DFT results

1. greenockite (CdS): DFT (LDA) harmonic average of the effective mass of holes over crystal directions 0.294 m_0; vs lab value: hole mass = 0.8 m_e (density-of-states)
2. SiC (P63/mmc): revPBE theoretical bandgap 0.00 eV; vs lab value: SiC (2H, P63mc): band gap = 3.33 eV
3. tetragonal ordered Ga0.75Al0.25P (I-42m, tetragonal), same cell size and shape as Ga3AlAs4: GLLB-SC harmonic average of the effective mass of holes over crystal directions 0.240 m_0
4. T2-MgAl2C2, -1% axial strain in the [11-20] direction: DFT-PBEsol cell parameter a 3.376 Å, unit cell dimension c 5.780 Å, crystal density 2.998 g/cm^3, mean nearest-neighbour (NN) spacing 2.091 Å, smallest first-neighbour distance of magnesium 2.472 Å, maximum first-shell bond length around magnesium 2.806 Å; vs lab value: unstrained MgAl2C2 (P-3m1): a = 3.377 Å
5. tetragonal HfVCSi (P4/mmm, tetragonal): DFT-PBEsol c13 54.34 GPa, c33 486.4 GPa, c44 51.37 GPa, Poisson's ratio (Voigt–Reuss–Hill average) 0.278, aggregate compressional wave velocity V_P 5.836 km s⁻¹, v_t (polycrystal) 3.236 km s⁻¹
6. cubic SnTe: PET-OMAD-S (machine-learned potential) Poisson's ratio (Voigt–Reuss–Hill average) 0.286, aggregate compressional wave velocity V_P 3.312 km s⁻¹, v_t (polycrystal) 1.812 km s⁻¹, θ_D^el 191.5 K; vs lab value: Poisson's ratio = 0.267 (isotropic average of measured elastic constants), longitudinal speed of sound = 3005 m/s, transverse speed of sound = 1750 m/s (ultrasonic pulse echo), Debye temperature = 150 K (rock salt, 300 K)
7. cubic Ta (Im-3m, cubic), +0.75% biaxial strain parallel to (001): DFT-PBE basal-plane ρλ 4.395 10⁻¹⁶ Ω m², product of resistivity and electron mean free path along the c direction 4.200 10⁻¹⁶ Ω m², energy difference ΔE with respect to the unstrained lattice 1.265 meV/atom, avg. in-plane stress (+ = tension) 1.577 GPa
8. zinc-blende GaP (F-43m), at 0.5 GPa: DFT-PBEsol Tr(κ_L)/3 at 300 K 105.9 W/(m K), Tr(κ_L)/3 at 300 K with zero isotopic mass variance 119.1 W/(m K); vs lab value: GaP (cubic, F-43m) at ambient pressure: thermal conductivity = 75.2 W/(m K) (298 K)
9. IrCu (P-6m2): DFT-PBE (remark: without LO-TO splitting) highest-frequency Γ mode without LO–TO splitting 233 cm-1
10. γ-TiAl (P4/mmm), -1.5% biaxial strain in the (001) plane: EAM (force field) mean atomic volume 16.5 Å^3/atom
11. L12 AgAu3 (Pm-3m, cubic): SCAN density of states N(E) averaged over approximately E_F ± 0.4 eV 0.259 states/eV per atom
12. cubic ordered K1.75Li0.25S (P-43m, cubic): DFT-PBEsol (remark: doubtful: the cell and its end members may not have kept one structure) formation energy referenced to the Fm-3m phases of Li2S and K2S 71.18 meV/atom
13. delafossite AgInO2 (R-3m, rhombohedral): DFT-PBEsol theoretical E_g^dir 1.026 eV; vs lab value: smallest direct gap = 3.0 eV (3-layer polytype, powder, diffuse reflectance)
14. cubic SrCl2, +3% biaxial strain in (001), no Poisson relaxation: HSE06@PBE theoretical bandgap 6.33 eV; vs lab value: unstrained SrCl2 (Fm-3m): band gap = 7.5 eV (Cl K and L2)
15. tetragonal Zr2Ni (I4/mcm, tetragonal), pressure: 3 GPa: DFT-PBEsol density of states N(E) averaged over approximately E_F ± 0.2 eV 0.998 states/eV per atom, isotropically averaged Drude plasma energy 3.581 eV, bare in-plane plasma frequency ω_p,ab 3.687 eV, c-axis Drude plasma frequency 3.359 eV, ρ_0λ averaged over transport directions 11.25 10⁻¹⁶ Ω m², basal-plane ρλ 10.69 10⁻¹⁶ Ω m²
16. tetragonal Ti2HfCN2 (I4/mmm, tetragonal): DFT-PBEsol room-temperature resistivity 25.1 μΩ·cm
17. trigonal SrMg2Sb2 (P-3m1, trigonal): DFT-PBEsol theoretical bandgap 0.86 eV
18. cubic BaCd3F8 (Pm-3m, cubic): PET-OMAD-S (machine-learned potential) θ_D^el 251.8 K
19. wulfenite (PbMoO4) (I41/a): DFT-PBEsol conduction-band effective mass 0.96 m_0
20. tetragonal CaNi2Si2 (I4/mmm, tetragonal): DFT (LDA) mean atomic volume 14.5 Å^3/atom
21. trigonal Ta2TiC3 (P-3m1, trigonal): DFT-PBE density of states N(E) averaged over approximately E_F ± 0.2 eV 0.324 states/eV per atom
22. cubic TiWMoNi (F-43m, cubic): PET-OMat-S (machine-learned potential) polycrystalline shear modulus in the Voigt-Reuss-Hill approximation 61.38 GPa, Young's modulus (Voigt–Reuss–Hill average) 166.8 GPa, c11 245.5 GPa, c12 172.4 GPa, c44 86.86 GPa, Poisson's ratio (Voigt–Reuss–Hill average) 0.359
23. tetragonal TiTaAl2 (P4/mmm, tetragonal): DFT (LDA) lowest Γ-point phonon frequency excluding acoustic modes (imaginary reported as negative) 133.0 cm-1
24. D022 NbAl3, -2% axial strain in the [110] direction: WC density of states N(E) averaged over approximately E_F ± 0.2 eV 0.131 states/eV per atom
25. tetragonal ordered Sc0.5Al0.5N (P-4m2, tetragonal): PBEsol on HSE06 bands+SOC (remark: doubtful) isotropically averaged electron mobility μ_e at 300 K 280.0 cm² V⁻¹ s⁻¹, ab-plane electron mobility μ_e at T = 300 K 298.0 cm² V⁻¹ s⁻¹, electron mobility along the c axis at 300 K 244.0 cm² V⁻¹ s⁻¹
26. alpha-Ti (P63/mmc): EAM (force field) c44 36.61 GPa, Poisson's ratio (Voigt–Reuss–Hill average) 0.340, aggregate compressional wave velocity V_P 5.923 km s⁻¹, v_t (polycrystal) 2.916 km s⁻¹, θ_D^el 372.8 K; vs lab value: C44 = 46.7 GPa (hexagonal, single crystal, 293 K), Poisson's ratio = 0.34 (>99% purity), longitudinal speed of sound = 6.07 km/s (298 K), transverse speed of sound = 3.1 km/s (iodide titanium crystal bar), Debye temperature = 430 K (approximate)
27. tetragonal ordered Ga0.5Al0.5Sb (P-4m2, tetragonal): DFT-PBEsol crystal density 4.874 g/cm^3, mean nearest-neighbour (NN) spacing 2.657 Å, cell parameter a 4.346 Å, unit cell dimension c 6.138 Å, ⟨d⟩ from the Sb site to its 4 NNs 2.660 Å
28. trigonal BaMg2Sb2 (P-3m1, trigonal), +0.8% biaxial strain parallel to (0001): HSE06@PBE theoretical bandgap 1.35 eV
29. rhombohedral ordered Cd0.5Zn0.5Se0.5Te0.5 (R3m, rhombohedral): PET-OMAD-S (machine-learned potential) c44 16.40 GPa, Poisson's ratio (Voigt–Reuss–Hill average) 0.331, aggregate compressional wave velocity V_P 3.549 km s⁻¹, v_t (polycrystal) 1.784 km s⁻¹, θ_D^el 195.9 K
30. cubic TiTaCu2 (Fm-3m, cubic), same cell size and shape as TiTaMo2: DFT-PBEsol theoretical bandgap 0.00 eV
31. epsilon-ZrH2: DFT-PBEsol mean atomic volume 8.9 Å^3/atom; vs lab value: volume = 9.25 Å³/atom (diffraction)
32. CdZnSe2 (R3m): DFT-PBEsol bulk modulus K 57 GPa